Computed values

Crystal	Symmetry	Case	Method	Remark	Result	lab value
In3Ga4SbAs6	R3m	(0001) in-plane biaxial strain of +2%	PET-OMAD-S (machine-learned potential)	-	V/N 27 Å³ per atom	-
CaYCu4	F-43m	-	GGA-PBEsol	-	K_0 85 GPa	-
H8N2ClF	F-43m	-	DD-PBE0	-	calculated bandgap 9.1 eV	-
MnN2Se2	P-3m1	+3% biaxial strain in the (0001) plane, other dimensions held	vdW-DF2	-	net spin moment 0.6 μB/atom	-
Ni2Pd8Ga	C2/m	FM state	r2SCAN meta-GGA	doubtful: it includes the strain energy of another functional's geometry	enthalpy of formation -0.2 eV atom⁻¹	-
Hf2TaTiCr8	P-4m2	-	HSE06 hybrid DFT	-	calculated bandgap 0.0 eV	-
Ta2Au3	I4/mmm	-	WC	-	density of electronic states g(E) within roughly 0.2 eV on either side of the Fermi level 0.596 states/eV per atom	-
Ag8CuSn3	P3m1	-	HSE06 hybrid DFT	doubtful	density of electronic states g(E) within roughly 0.4 eV on either side of the Fermi level 0.244 states/eV per atom	-
monoclinic Cu2SiS3	Cc	-	HSE12	-	calculated direct band gap 2.930 eV; direction-averaged hole mass m_h (harmonic mean) 0.764 mₑ	band gap = 2.56 eV (powder)
Cu4SiGeTe6	Cm	(100) in-plane biaxial strain of -0.8%	MACE-MPA-0 (machine-learned potential)	-	E_strain 0.918 meV/atom; average in-plane stress (tensile positive) -0.682 GPa	-
Ga3NAs2	I-4m2	-	r2SCAN meta-GGA	-	enthalpy of formation -0.3 eV atom⁻¹	-
RuCo	Pmma	-	BLYP	-	density of electronic states g(E) within roughly 0.2 eV on either side of the Fermi level 1.304 states/eV per atom; mean carrier speed at the Fermi energy 2.949 10⁵ m/s; spin polarization around the Fermi energy 12.17 %; largest single-site spin moment (m_max) 0.688 μB	-